Relaxed structures from a DFT study of Ni on Ge's site in GeO2 (P42/mnm)

They can include metastable forms and reference structures, such as a clean host or a free molecule. Learned potentials proposed many of the starting structures, and made any amorphous part.

A periodic cell (Ge77NiO156), relaxed in r2SCAN:
234
Lattice="0 13.235 2.8701 -13.235 0 2.8701 8.8233 4.4117 11.4803" pbc="T T T"
O -5.269 0.858 1.435
O -0.85 0.852 1.426
Ge -2.201 2.202 1.427
O -0.858 5.27 1.435
O -11.906 1.329 2.87
O -7.476 1.346 2.87
O -3.055 1.342 2.866
O 1.347 1.345 2.876
O -10.19 3.046 2.87
O -5.759 3.064 2.869
O -1.342 3.056 2.866
Ge -8.829 4.405 2.869
Ge -4.41 4.411 2.869
Ge 0.001 4.41 2.869
O -7.478 5.757 2.87
O -3.063 5.76 2.87
O 1.347 5.759 2.87
O -5.757 7.479 2.87
O -1.345 7.476 2.87
Ge -4.405 8.83 2.871
Ge 0 8.825 2.87
O -3.045 10.189 2.87
O -1.328 11.907 2.871
O -9.684 0.857 4.304
Ge -11.044 2.191 4.31
Ge -6.616 2.206 4.304
Ge -2.205 2.204 4.306
Ge 2.207 2.207 4.306
O -7.971 3.548 4.303
O -12.378 3.551 4.304
O -3.551 3.552 4.304
O 0.859 3.554 4.305
O -9.687 5.264 4.302
O -5.269 5.27 4.305
O -0.858 5.268 4.303
Ge -11.03 6.617 4.305
Ge -6.617 6.618 4.303
Ge -2.205 6.618 4.304
Ge 2.206 6.617 4.304
O -7.966 7.966 4.306
O -3.547 7.971 4.303
O 0.859 7.965 4.306
O -9.684 9.684 4.304
O -5.264 9.688 4.303
O -0.856 9.684 4.305
Ge -6.617 11.03 4.305
Ge -2.191 11.044 4.31
O -3.551 12.378 4.305
O 0.853 12.384 4.296
O -10.174 3.061 5.738
O -5.76 3.065 5.739
O -1.346 3.064 5.74
O 3.065 3.065 5.742
Ge -8.826 4.409 5.738
Ge -4.411 4.412 5.74
Ge 0 4.412 5.74
O -7.478 5.758 5.739
O -3.064 5.76 5.739
O 1.348 5.759 5.74
O -10.171 7.475 5.739
O -5.758 7.478 5.739
O -1.346 7.475 5.739
O 3.064 7.476 5.74
Ge -8.825 8.826 5.74
Ge -4.409 8.826 5.739
Ge -0.002 8.824 5.739
O -11.885 10.166 5.74
O -7.475 10.171 5.74
O -3.06 10.174 5.738
O 1.343 10.179 5.736
O -10.165 11.886 5.74
O -5.759 11.888 5.74
O -1.345 11.889 5.746
Ge -8.823 13.235 5.74
Ge -4.41 13.234 5.739
Ge 0.001 13.235 5.728
Ge -6.616 2.207 7.174
Ge -2.205 2.206 7.175
O -7.966 3.552 7.174
O -3.553 3.553 7.176
O 0.859 3.554 7.175
O 5.27 3.554 7.175
O -9.683 5.269 7.174
O -5.27 5.27 7.176
O -0.858 5.271 7.174
O 3.557 5.272 7.176
Ge -6.617 6.617 7.173
Ge -2.206 6.617 7.174
Ge 2.206 6.618 7.175
O -7.965 7.965 7.175
O -3.552 7.967 7.174
O 0.86 7.968 7.174
O -9.683 9.683 7.176
O -5.269 9.683 7.175
O -0.857 9.682 7.176
O 3.553 9.683 7.173
Ge -11.033 11.034 7.166
Ge -6.617 11.03 7.175
Ge -2.206 11.028 7.178
Ge 2.204 11.031 7.176
O -7.965 12.377 7.176
O -3.553 12.376 7.176
O 0.858 12.377 7.171
O -5.267 14.094 7.174
O -0.857 14.093 7.171
O -5.76 3.065 8.611
O -1.348 3.066 8.61
O 3.063 3.065 8.61
Ge -8.822 4.412 8.609
Ge -4.411 4.412 8.613
Ge 0 4.412 8.609
Ge 4.412 4.41 8.611
O -7.475 5.759 8.61
O -3.064 5.76 8.61
O 1.348 5.759 8.61
O 5.767 5.755 8.613
O -5.759 7.476 8.61
O -1.347 7.476 8.609
O 3.065 7.476 8.61
Ge -8.823 8.823 8.609
Ge -4.412 8.823 8.609
Ge 0 8.824 8.611
Ge 4.412 8.824 8.611
O -7.476 10.171 8.61
O -3.065 10.171 8.612
O 1.348 10.171 8.611
O -10.178 11.893 8.607
O -5.759 11.888 8.611
O -1.347 11.887 8.611
O 3.064 11.888 8.611
Ge -8.824 13.237 8.609
Ge -4.411 13.235 8.611
Ge -0.001 13.235 8.607
Ge 4.411 13.235 8.611
O -7.475 14.582 8.61
O -3.064 14.581 8.61
O 1.349 14.582 8.61
O -3.554 3.554 10.05
O 0.855 3.553 10.047
O -5.27 5.27 10.049
O -0.858 5.27 10.044
O 3.554 5.27 10.045
Ge -6.615 6.616 10.044
Ge -2.205 6.619 10.044
Ge 2.205 6.617 10.045
O -7.964 7.964 10.047
O -3.554 7.965 10.045
O 0.857 7.964 10.046
O 5.271 7.964 10.044
O -5.272 9.679 10.047
O -0.86 9.68 10.046
O 3.554 9.682 10.046
Ge -6.617 11.03 10.045
Ge -2.205 11.03 10.046
Ge 2.206 11.03 10.048
O -7.968 12.376 10.044
O -3.554 12.376 10.046
O 0.858 12.377 10.044
O 5.271 12.379 10.046
O -9.681 14.093 10.046
O -5.27 14.094 10.045
O -0.858 14.094 10.044
O 3.555 14.095 10.046
Ge 2.205 15.44 10.046
Ge 6.621 6.614 10.054
Ge -4.413 4.412 11.492
Ge -0.001 4.414 11.481
Ge 4.413 4.412 11.481
O -3.067 5.758 11.474
O 1.348 5.759 11.48
O 5.755 5.761 11.48
O -5.754 7.469 11.484
O -1.351 7.473 11.482
O 3.064 7.476 11.48
O 7.474 7.481 11.48
Ge -4.41 8.823 11.481
Ge -0.002 8.821 11.482
Ge 4.414 8.821 11.481
O -7.476 10.171 11.48
O -3.065 10.172 11.481
O 1.347 10.169 11.482
O 5.76 10.172 11.481
O -5.76 11.888 11.48
O -1.347 11.887 11.482
O 3.066 11.89 11.482
Ge -4.412 13.236 11.48
Ge 0 13.235 11.48
Ge 4.415 13.239 11.482
O -7.476 14.582 11.478
O -3.066 14.583 11.481
O 1.348 14.583 11.482
O 5.763 14.587 11.483
O -5.264 5.264 12.923
O -0.86 5.269 12.916
Ge -2.221 6.603 12.909
Ge 2.206 6.617 12.915
O -3.555 7.964 12.916
O 0.853 7.959 12.917
O 5.273 7.963 12.916
O -5.27 9.682 12.915
O -0.864 9.676 12.918
O 3.555 9.681 12.915
Ge -6.618 11.03 12.916
Ge -2.207 11.029 12.916
Ge 2.206 11.03 12.917
Ge 6.618 11.03 12.916
O -3.553 12.379 12.917
O 0.858 12.378 12.916
O 5.276 12.383 12.918
O -5.27 14.094 12.915
O -0.86 14.095 12.917
O 3.56 14.1 12.918
O 7.967 14.096 12.916
Ge -6.619 15.44 12.914
Ge -2.207 15.443 12.914
Ge 2.205 15.442 12.917
Ge 6.633 15.456 12.912
O 5.272 16.79 12.915
Ni -4.411 4.412 14.349
O -5.758 16.301 14.344
Ge -4.412 8.823 14.35
O -3.066 10.171 14.35
O -5.758 11.888 14.35
O -1.348 11.888 14.351
Ge -4.413 13.237 14.351
Ge 0 13.236 14.351
O -3.069 14.591 14.354
O 1.347 14.584 14.351
O -1.356 16.305 14.354
O 3.064 16.301 14.35
O -3.553 12.377 15.785
Ge -2.21 15.446 15.794
O -3.561 16.795 15.793
O 0.858 16.789 15.785

A periodic cell (Ge77NiO156, charge -1, atomic moments summing to 1 μB), relaxed in r2SCAN:
234
Lattice="0 13.235 2.8701 -13.235 0 2.8701 8.8233 4.4117 11.4803" pbc="T T T"
Ni 0 0 0
O -5.275 0.859 1.435
O -0.86 0.861 1.443
Ge -2.184 2.185 1.432
O -0.859 5.275 1.435
O -7.472 1.35 2.872
O -3.069 1.349 2.874
O -11.837 1.397 2.87
O 1.355 1.354 2.87
O -10.14 3.096 2.87
O -5.756 3.065 2.872
O -1.349 3.07 2.874
Ge -8.817 4.418 2.87
Ge -4.407 4.407 2.869
Ge -0.001 4.413 2.87
O -7.473 5.762 2.87
O -3.064 5.757 2.872
O 1.349 5.761 2.872
O -5.762 7.473 2.871
O -1.35 7.473 2.872
Ge -4.418 8.817 2.871
Ge 0 8.827 2.87
O -3.096 10.139 2.871
O -1.398 11.839 2.871
O -9.662 0.865 4.31
Ge -11.028 2.208 4.29
Ge -6.617 2.208 4.308
Ge -2.203 2.202 4.304
Ge 2.205 2.206 4.297
O -12.372 3.572 4.31
O -7.952 3.563 4.31
O -3.552 3.553 4.309
O 0.859 3.557 4.306
O -9.672 5.284 4.309
O -5.27 5.27 4.306
O -0.86 5.272 4.308
Ge -11.029 6.619 4.305
Ge -6.62 6.619 4.309
Ge -2.208 6.618 4.308
Ge 2.204 6.62 4.305
O -7.968 7.968 4.307
O -3.563 7.952 4.311
O 0.857 7.96 4.307
O -9.688 9.688 4.303
O -5.284 9.673 4.309
O -0.864 9.663 4.31
Ge -6.619 11.028 4.306
Ge -2.208 11.028 4.29
O -3.573 12.372 4.311
O 0.858 12.376 4.311
O -10.167 3.069 5.737
O -5.756 3.064 5.745
O -1.347 3.065 5.741
O 3.063 3.065 5.737
Ge -8.825 4.412 5.74
Ge -4.412 4.412 5.744
Ge 0 4.412 5.739
O -7.476 5.76 5.744
O -3.064 5.756 5.745
O 1.348 5.758 5.741
O -10.172 7.479 5.742
O -5.761 7.476 5.744
O -1.349 7.472 5.745
O 3.063 7.476 5.742
Ge -8.834 8.834 5.741
Ge -4.412 8.825 5.741
Ge -0.001 8.823 5.74
O -11.884 10.162 5.74
O -7.479 10.171 5.742
O -3.069 10.166 5.737
O 1.348 10.167 5.743
O -10.163 11.885 5.74
O -5.761 11.886 5.742
O -1.355 11.88 5.74
Ge -8.827 13.236 5.74
Ge -4.414 13.236 5.74
Ge 0 13.236 5.71
Ge -6.616 2.208 7.181
Ge -2.206 2.206 7.175
O -7.964 3.555 7.177
O -3.553 3.554 7.179
O 0.857 3.553 7.174
O 5.266 3.551 7.174
O -9.681 5.273 7.177
O -5.271 5.271 7.18
O -0.859 5.269 7.176
O 3.551 5.27 7.174
Ge -6.62 6.62 7.178
Ge -2.207 6.617 7.18
Ge 2.205 6.617 7.175
O -7.969 7.968 7.175
O -3.555 7.963 7.177
O 0.858 7.963 7.176
O -9.688 9.688 7.178
O -5.273 9.681 7.177
O -0.861 9.678 7.177
O 3.553 9.682 7.178
Ge -6.62 11.031 7.175
Ge -2.206 11.03 7.167
Ge 2.203 11.032 7.172
Ge -11.05 11.051 7.17
O -7.96 12.378 7.177
O -3.557 12.376 7.177
O 0.857 12.378 7.17
O -5.271 14.095 7.178
O -0.857 14.092 7.17
O -5.759 3.064 8.614
O -1.347 3.065 8.609
O 3.059 3.063 8.605
Ge -8.824 4.412 8.611
Ge -4.412 4.412 8.62
Ge 0 4.411 8.611
Ge 4.41 4.411 8.611
O -7.476 5.759 8.612
O -3.064 5.759 8.614
O 1.347 5.759 8.609
O 5.755 5.76 8.608
O -5.759 7.477 8.611
O -1.347 7.475 8.614
O 3.064 7.475 8.609
Ge -8.828 8.828 8.609
Ge -4.411 8.824 8.611
Ge 0 8.823 8.61
Ge 4.417 8.819 8.612
O -7.476 10.172 8.612
O -3.065 10.172 8.607
O 1.348 10.17 8.609
O -10.167 11.887 8.613
O -5.759 11.888 8.611
O -1.348 11.888 8.607
O 3.065 11.888 8.609
Ge -8.822 13.236 8.61
Ge -4.412 13.236 8.61
Ge 0 13.234 8.601
Ge 4.412 13.236 8.61
O -7.471 14.584 8.615
O -3.065 14.582 8.611
O 1.347 14.582 8.607
O 0.86 3.552 10.043
O -0.854 5.271 10.044
O 3.548 5.269 10.044
Ge -6.614 6.615 10.049
Ge 2.208 6.616 10.045
O -7.965 7.965 10.043
O -3.551 7.969 10.044
O 0.861 7.966 10.043
O 5.276 7.959 10.043
O -5.27 9.684 10.044
O -0.857 9.684 10.044
O 3.557 9.678 10.045
Ge -6.617 11.03 10.046
Ge -2.205 11.03 10.041
Ge 2.208 11.027 10.043
O -7.963 12.377 10.047
O -3.553 12.378 10.045
O 0.859 12.376 10.041
O 5.269 12.374 10.044
O -9.677 14.096 10.047
O -5.269 14.094 10.047
O -0.859 14.093 10.041
O 3.552 14.092 10.044
Ge 2.204 15.439 10.04
O -3.555 3.555 10.05
O -5.269 5.269 10.051
Ge -2.206 6.617 10.054
Ge 6.638 6.596 10.051
Ge -4.412 4.411 11.51
Ge 0.002 4.411 11.481
Ge 4.415 4.411 11.481
O -3.057 5.766 11.481
O 1.35 5.761 11.478
O 5.751 5.762 11.481
O -5.76 7.48 11.478
O -1.343 7.481 11.483
O 3.067 7.476 11.479
O 7.472 7.485 11.48
Ge -4.411 8.824 11.481
Ge 0.001 8.822 11.48
Ge 4.422 8.813 11.48
O -7.475 10.171 11.479
O -3.063 10.175 11.476
O 1.349 10.171 11.477
O 5.76 10.168 11.479
O -5.759 11.889 11.479
O -1.348 11.891 11.476
O 3.064 11.887 11.477
Ge -4.412 13.235 11.481
Ge 0 13.235 11.477
Ge 4.413 13.235 11.48
O -7.475 14.582 11.484
O -3.065 14.582 11.48
O 1.344 14.582 11.476
O 5.755 14.578 11.484
O -5.27 5.271 12.91
O -0.839 5.275 12.91
Ge -2.204 6.619 12.93
Ge 2.208 6.619 12.915
O -3.548 7.984 12.911
O 0.872 7.974 12.912
O 5.276 7.959 12.918
O -5.269 9.687 12.914
O -0.848 9.695 12.91
O 3.557 9.679 12.914
Ge -6.616 11.027 12.916
Ge -2.204 11.029 12.913
Ge 2.208 11.028 12.912
Ge 6.617 11.028 12.915
O -3.552 12.375 12.913
O 0.858 12.377 12.915
O 5.261 12.363 12.912
O -5.271 14.09 12.914
O -0.859 14.094 12.912
O 3.541 14.084 12.911
O 7.961 14.075 12.91
Ge -6.617 15.441 12.924
Ge -2.209 15.444 12.917
Ge 2.205 15.439 12.913
Ge 6.616 15.439 12.931
O 5.25 16.782 12.91
O -3.062 10.174 14.349
O -5.761 11.886 14.349
O -1.348 11.89 14.349
O -3.062 14.577 14.347
O 1.345 14.582 14.349
O -1.343 16.298 14.347
O 3.061 16.297 14.349
Ge -4.412 8.82 14.351
Ge -4.41 13.234 14.351
Ge -0.005 13.24 14.352
O -5.767 16.293 14.351
O -3.553 12.372 15.786
Ge -2.227 15.462 15.789
O -3.552 16.785 15.778
O 0.863 16.788 15.786

A periodic cell (Ge31NiO64, charge +1, net moment 3 μB), relaxed in HSE06 with forces of up to 0.17 eV/Å left:
96
Lattice="0 8.8233 -5.7402 8.8233 0 -5.7402 -8.8233 0 -5.7402" pbc="T T T"
Ni -0.004 8.82 -17.213
O 0.84 7.977 -15.784
O 1.339 5.771 -14.351
O 3.046 7.478 -14.351
Ge -0.003 4.409 -14.343
O -1.358 7.468 -14.35
Ge -4.415 8.82 -14.344
Ge -0.003 8.821 -14.341
Ge 4.408 8.82 -14.343
O 0.857 3.563 -12.908
O -0.86 5.262 -12.91
Ge -2.208 6.616 -12.906
Ge 2.2 6.617 -12.911
O -3.561 7.965 -12.91
O 0.851 7.966 -12.909
O 5.254 7.961 -12.908
O 1.375 1.375 -11.474
O -1.352 3.054 -11.471
O 3.072 3.072 -11.474
Ge -4.415 4.409 -11.474
Ge -0.003 4.414 -11.474
Ge 4.409 4.409 -11.473
O 5.745 5.745 -11.473
O -3.063 5.76 -11.473
O 1.347 5.764 -11.474
O 7.441 7.441 -11.474
O -5.77 7.471 -11.476
O -1.353 7.47 -11.473
O 3.053 7.47 -11.474
Ge -4.409 8.82 -11.473
Ge -0.003 8.82 -11.473
Ge 4.402 8.82 -11.474
O -0.854 0.848 -10.044
Ge -2.218 2.211 -10.041
Ge 2.214 2.211 -10.04
O -3.563 3.556 -10.038
O 0.854 3.559 -10.039
O 5.266 3.551 -10.033
O -5.27 5.263 -10.04
O -0.858 5.262 -10.037
O 3.552 5.264 -10.034
Ge -6.618 6.612 -10.045
Ge -2.208 6.615 -10.04
Ge 2.201 6.616 -10.038
Ge 6.606 6.603 -10.039
O -3.561 7.964 -10.037
O 0.852 7.965 -10.037
O 5.258 7.962 -10.04
O -3.057 1.343 -8.607
O 5.771 1.339 -8.595
O 1.349 1.352 -8.609
O 7.478 3.046 -8.595
O -5.766 3.057 -8.606
O -1.35 3.05 -8.607
O 3.057 3.058 -8.601
Ge -4.417 4.411 -8.603
Ge -0.004 4.409 -8.603
Ge 4.41 4.407 -8.603
O -3.064 5.759 -8.606
O 1.343 5.766 -8.599
O 5.759 5.76 -8.601
O -1.355 7.466 -8.597
O 3.05 7.475 -8.599
Ge -0.003 8.82 -8.606
O -5.265 0.855 -7.167
O -0.858 0.852 -7.17
O 3.555 0.853 -7.17
Ge -6.612 2.214 -7.167
Ge -2.208 2.201 -7.168
Ge 2.201 2.202 -7.165
Ge 6.611 2.205 -7.161
O -3.559 3.553 -7.172
O 0.852 3.555 -7.17
O 5.263 3.554 -7.166
O -5.273 5.266 -7.173
O -0.861 5.258 -7.167
O 3.556 5.261 -7.169
Ge -2.22 6.606 -7.168
Ge 2.211 6.606 -7.167
O 0.848 7.969 -7.162
O -3.06 1.347 -5.732
O 1.346 1.347 -5.733
O 5.763 1.345 -5.731
O -1.353 3.053 -5.732
O 3.058 3.058 -5.733
Ge -0.003 4.402 -5.733
O 1.345 5.763 -5.735
O -5.26 0.856 -4.298
O -0.857 0.851 -4.297
O 3.555 0.852 -4.297
Ge -2.207 2.2 -4.295
Ge 2.202 2.201 -4.301
O 0.853 3.555 -4.296
O -0.863 5.254 -4.298
O 1.352 1.349 -2.857
O -0.846 0.839 -1.423

A periodic cell (Ge31NiO64, charge +1, net moment 1 μB), relaxed in HSE06 with forces of up to 0.16 eV/Å left:
96
Lattice="0 8.8233 -5.7402 8.8233 0 -5.7402 -8.8233 0 -5.7402" pbc="T T T"
Ni -0.004 8.82 -17.213
O 0.841 7.976 -15.789
Ge -0.003 8.82 -14.352
Ge -0.003 4.409 -14.343
O 1.343 5.768 -14.347
O -1.354 7.469 -14.339
O 3.049 7.473 -14.346
Ge -4.415 8.82 -14.344
Ge 4.408 8.82 -14.343
O 0.852 3.554 -12.909
O -0.859 5.262 -12.909
Ge -2.21 6.614 -12.906
Ge 2.2 6.617 -12.908
O -3.562 7.965 -12.909
O 0.852 7.965 -12.909
O 5.262 7.966 -12.909
O 1.321 1.321 -11.474
O 3.04 3.04 -11.473
O -1.358 3.059 -11.474
Ge -4.415 4.409 -11.474
Ge -0.003 4.408 -11.474
Ge 4.409 4.409 -11.473
O -3.065 5.759 -11.473
O 1.347 5.76 -11.473
O 5.778 5.778 -11.473
O -5.765 7.466 -11.474
O -1.355 7.468 -11.473
O 3.057 7.47 -11.473
O 7.496 7.496 -11.473
Ge -4.416 8.82 -11.473
Ge -0.004 8.82 -11.473
Ge 4.409 8.821 -11.474
O -0.846 0.84 -10.049
Ge -2.205 2.199 -10.044
Ge 2.189 2.189 -10.035
O -3.559 3.553 -10.037
O 0.85 3.555 -10.038
O 5.263 3.554 -10.041
O -5.27 5.263 -10.037
O -0.858 5.261 -10.038
O 3.554 5.263 -10.042
Ge -6.624 6.617 -10.044
Ge -2.21 6.614 -10.04
Ge 2.2 6.617 -10.038
Ge 6.628 6.628 -10.034
O -3.562 7.965 -10.038
O 0.852 7.965 -10.037
O 5.262 7.966 -10.038
O -3.056 1.343 -8.606
O 1.349 1.349 -8.598
O 5.767 1.343 -8.6
O -1.35 3.05 -8.606
O 7.474 3.05 -8.6
O -5.769 3.054 -8.602
O 3.054 3.055 -8.605
Ge -4.415 4.408 -8.601
Ge -0.004 4.409 -8.603
Ge 4.408 4.409 -8.605
O -3.061 5.762 -8.601
O 1.343 5.767 -8.601
O 5.761 5.762 -8.605
O -1.355 7.469 -8.608
O 3.05 7.474 -8.601
Ge -0.003 8.821 -8.595
O -5.268 0.851 -7.169
O -0.858 0.852 -7.17
O 3.555 0.852 -7.17
Ge -6.634 2.189 -7.171
Ge -2.207 2.2 -7.168
Ge 2.203 2.204 -7.165
Ge 6.618 2.2 -7.163
O -3.561 3.554 -7.165
O 0.852 3.555 -7.169
O 5.263 3.554 -7.17
O -5.269 5.263 -7.165
O -0.857 5.262 -7.168
O 3.553 5.264 -7.17
Ge -2.196 6.628 -7.172
Ge 2.199 6.618 -7.163
O 0.839 7.977 -7.158
O -3.063 1.347 -5.733
O 1.348 1.348 -5.733
O 5.758 1.351 -5.734
O -1.353 3.057 -5.733
O 3.059 3.059 -5.733
Ge -0.003 4.409 -5.733
O 1.351 5.758 -5.733
O -5.269 0.851 -4.298
O -0.858 0.852 -4.297
O 3.555 0.852 -4.298
Ge -2.206 2.2 -4.298
Ge 2.203 2.204 -4.301
O 0.852 3.556 -4.297
O -0.858 5.262 -4.298
O 1.348 1.349 -2.868
O -0.847 0.841 -1.418

A periodic cell (Ge31NiO64), relaxed in HSE06 with forces of up to 0.12 eV/Å left:
96
Lattice="0 8.8233 -5.7402 8.8233 0 -5.7402 -8.8233 0 -5.7402" pbc="T T T"
Ni -0.003 8.82 -17.215
O 0.842 7.976 -15.789
Ge -0.004 8.82 -14.354
Ge -0.003 4.408 -14.343
O 1.344 5.767 -14.347
O -1.355 7.468 -14.34
O 3.05 7.472 -14.346
Ge -4.415 8.82 -14.344
Ge 4.408 8.82 -14.344
O 0.85 3.555 -12.909
O -0.858 5.262 -12.909
Ge -2.211 6.613 -12.906
Ge 2.198 6.619 -12.91
O -3.562 7.966 -12.909
O 0.85 7.968 -12.91
O 5.262 7.967 -12.91
O 1.326 1.326 -11.473
O 3.039 3.039 -11.474
O -1.358 3.059 -11.474
Ge -4.415 4.408 -11.473
Ge -0.004 4.408 -11.473
Ge 4.408 4.409 -11.473
O -3.065 5.758 -11.473
O 1.348 5.762 -11.473
O 5.777 5.777 -11.473
O -5.764 7.465 -11.474
O -1.355 7.468 -11.474
O 3.055 7.469 -11.473
O 7.492 7.492 -11.472
Ge -4.416 8.819 -11.473
Ge -0.003 8.821 -11.473
Ge 4.41 8.82 -11.473
O -0.847 0.842 -10.049
Ge -2.204 2.198 -10.043
Ge 2.189 2.19 -10.036
O -3.56 3.553 -10.037
O 0.849 3.554 -10.038
O 5.262 3.555 -10.042
O -5.27 5.263 -10.037
O -0.858 5.262 -10.038
O 3.555 5.262 -10.042
Ge -6.625 6.619 -10.043
Ge -2.211 6.613 -10.041
Ge 2.199 6.619 -10.037
Ge 6.627 6.627 -10.037
O -3.562 7.965 -10.038
O 0.85 7.967 -10.036
O 5.262 7.967 -10.037
O -3.057 1.344 -8.606
O 1.348 1.348 -8.6
O 5.766 1.344 -8.601
O -5.768 3.055 -8.6
O -1.351 3.051 -8.606
O 3.055 3.055 -8.607
O 7.473 3.051 -8.601
Ge -4.414 4.409 -8.604
Ge -0.003 4.408 -8.603
Ge 4.409 4.409 -8.603
O -3.06 5.763 -8.6
O 1.344 5.766 -8.601
O 5.763 5.763 -8.606
O -1.356 7.468 -8.607
O 3.05 7.473 -8.601
Ge -0.004 8.82 -8.594
O -5.268 0.85 -7.169
O -0.856 0.85 -7.17
O 3.555 0.851 -7.168
Ge -6.634 2.189 -7.17
Ge -2.205 2.198 -7.17
Ge 2.204 2.204 -7.168
Ge 6.618 2.199 -7.164
O -3.562 3.555 -7.164
O 0.851 3.555 -7.168
O 5.263 3.553 -7.169
O -5.268 5.262 -7.164
O -0.856 5.263 -7.17
O 3.553 5.263 -7.169
Ge -2.195 6.628 -7.168
Ge 2.199 6.618 -7.164
O 0.841 7.975 -7.159
O -3.062 1.348 -5.733
O 1.35 1.35 -5.734
O 5.758 1.351 -5.733
O -1.355 3.055 -5.733
O 3.057 3.057 -5.733
Ge -0.004 4.41 -5.733
O 1.351 5.758 -5.733
O -5.269 0.85 -4.298
O -0.857 0.851 -4.297
O 3.555 0.852 -4.299
Ge -2.205 2.198 -4.296
Ge 2.204 2.204 -4.298
O 0.851 3.556 -4.298
O -0.856 5.262 -4.297
O 1.348 1.348 -2.866
O -0.848 0.841 -1.419

A periodic cell (Ge31NiO64, charge -2, net moment 2 μB), relaxed in HSE06 with forces of up to 0.22 eV/Å left:
96
Lattice="0 8.8233 -5.7402 8.8233 0 -5.7402 -8.8233 0 -5.7402" pbc="T T T"
O 0.89 7.933 -15.681
O -1.368 7.457 -14.344
O 0.847 3.565 -12.921
O -0.858 5.268 -12.914
Ge -2.208 6.617 -12.92
Ge 2.203 6.62 -12.916
O -3.558 7.967 -12.913
O 0.854 7.97 -12.904
O 5.258 7.976 -12.921
O -1.359 3.065 -11.482
Ge -0.008 4.399 -11.482
O -3.062 5.763 -11.482
O 1.352 5.759 -11.481
O -5.76 7.466 -11.482
O -1.357 7.468 -11.482
O 3.065 7.472 -11.482
Ge -4.426 8.817 -11.481
Ge 2.201 2.203 -10.068
O -0.858 5.267 -10.05
Ge 6.621 6.622 -10.068
O 0.853 7.97 -10.059
Ge -2.171 2.171 -10.033
O -3.554 3.554 -10.048
O 0.846 3.565 -10.043
O 5.266 3.558 -10.043
O -5.271 5.271 -10.049
O 3.556 5.268 -10.043
Ge -2.208 6.617 -10.044
Ge 2.204 6.62 -10.047
Ge -6.654 6.654 -10.033
O -3.558 7.967 -10.05
O 5.258 7.977 -10.043
O -0.891 0.893 -9.941
Ge -0.001 0.001 -8.642
O -3.093 1.37 -8.592
O 1.367 1.368 -8.604
O 5.73 1.369 -8.631
O -5.762 3.063 -8.606
O -1.37 3.094 -8.592
O 3.061 3.063 -8.617
O 7.454 3.095 -8.631
Ge -4.412 4.413 -8.617
Ge -0.001 4.412 -8.612
Ge 4.411 4.413 -8.606
O -7.455 5.731 -8.592
O 1.368 5.731 -8.631
O -3.062 5.762 -8.606
O 5.761 5.762 -8.617
O -5.731 7.455 -8.592
O -1.368 7.457 -8.62
O 3.092 7.456 -8.631
O 0.89 7.933 -7.282
O -5.259 0.849 -7.181
O -0.855 0.855 -7.164
O 3.556 0.858 -7.173
Ge -6.622 2.203 -7.156
Ge -2.205 2.205 -7.176
Ge 2.207 2.209 -7.18
Ge 6.653 2.171 -7.191
O -3.557 3.558 -7.181
O 0.856 3.558 -7.173
O 5.27 3.554 -7.175
O -5.267 5.268 -7.181
O -0.848 5.26 -7.181
O 3.552 5.272 -7.175
Ge -2.203 6.622 -7.156
Ge 2.169 6.655 -7.191
Ge 0 0.001 -5.742
Ge 4.425 0.008 -5.742
O -7.412 1.412 -5.742
O -3.066 1.354 -5.741
O 1.356 1.357 -5.742
O 5.759 1.359 -5.742
O -5.73 3.095 -5.742
O -1.353 3.067 -5.741
O 3.06 3.062 -5.741
Ge -4.412 4.413 -5.742
Ge 0.007 4.427 -5.741
Ge 4.411 4.413 -5.742
O -3.094 5.73 -5.742
O 1.358 5.76 -5.742
O -1.412 7.413 -5.742
O -5.26 0.849 -4.303
O -0.855 0.855 -4.319
O 3.557 0.859 -4.31
Ge -2.205 2.205 -4.306
Ge 2.207 2.208 -4.303
O 0.857 3.558 -4.31
O -0.848 5.26 -4.302
Ge -4.412 0.001 -2.872
Ge 4.411 0.001 -2.872
O 1.367 1.368 -2.879
Ge 0 4.413 -2.871
Ge -0.001 0.001 -2.841
O -0.892 0.892 -1.542
Ni 0 0.001 -0.002
